C11H10N2 (P-1): calculated and measured properties

### Volume
| source | value | notes |
|---|---|---|
| r2SCAN+rVV10 | 9.24 Å³/atom | calculated |
| lab | 9.81 Å³/atom | 150 K, diffraction |